compound  space group  system  method  remark  result  measured
KBaBi  F-43m  -  PET-OMat-S+D3(BJ) (machine-learned potential)  -  wavenumber of the lowest-lying optical phonon at the Brillouin zone centre (negative if imaginary) 81.76 cm⁻¹; lattice thermal conductivity at room temperature, averaged over x, y and z 2.675 W/m·K; isotropic average of the lattice thermal conductivity tensor at room temperature in the absence of isotopic disorder 2.679 W/m·K  -
In2AlGaTe4  C2  -  PBEsol  -  volume per atom 32 Å³ per atom  -
AlVO4  P2/c  -  HSE06  -  effective mass of electrons 1.83 m_0  -
Ta2AgPd3  Pm  -  r2SCAN  -  volume per atom 16 Å³ per atom  -
CoPdPt2Ni4Ge2Si2  I4mm  -  mBEEF  -  D(E) averaged from about 0.4 eV below to about 0.4 eV above E_F 0.364 states/eV per atom; enthalpy of mixing ΔH_mix from the P4mm end members PdPtNi2GeSi and CoPtNi2GeSi -3.429 meV/atom  -
NaErO2  I41/amd  -  SevenNet-l3i5 (machine-learned potential)  -  formation energy from the elements -2.8 eV per atom  -
Co3PdMn4  Im-3m  keeping the Co3NiMn4 lattice  LDA  -  computed bandgap energy 0.0 eV  -
ScSb2  I4/mcm  -  MS-B86bl  -  formation energy from the elements -0.6 eV per atom  -
TiMoP2  P-3m1  -  MS2  -  volume per atom 15 Å³ per atom  -
Ti3Mo2Cu  P4/mmm  -  EAM (force field)  -  compression modulus 146 GPa  -
Zr2PbGeS6Se2  Cm  -0.5% isotropic strain within the (100) plane  HISS  -  computed bandgap energy 1.3 eV  -
CsNdO2  R-3m  under 4 GPa  vdW-DF2  -  net magnetic moment μ 0.8 μB per atom  -
δ-GaSe  P63mc  -  HSE06+D3(BJ)  -  computed bandgap energy 1.9 eV  GaSe (P63mc): band gap 3.5 eV (film, 1 layer, 77 K, scanning tunnelling spectroscopy)
Zr8SnGe3  I4mm  -  PBEsol  -  D(E) averaged from about 0.4 eV below to about 0.4 eV above E_F 0.723 states/eV per atom; shear modulus (VRH average) 48.69 GPa; Hill-averaged Young's modulus 128.7 GPa; highest Gamma-point phonon wavenumber of the calculated cell 255.8 cm⁻¹; enthalpy of mixing ΔH_mix from the P4/nmm end members Zr2Ge and Zr2Sn 17.10 meV/atom; polycrystalline Poisson's ratio ν (Hill average) 0.321  -
CdHg4Se5  Imm2  -  PBEsol  -  computed bandgap energy 0.0 eV  -
In2Ga2PSbAs2  Pm  -  HSE03+SOC  doubtful: the gap is so narrow that the bands may be inverted  effective mass of electrons 0.03 m_0  -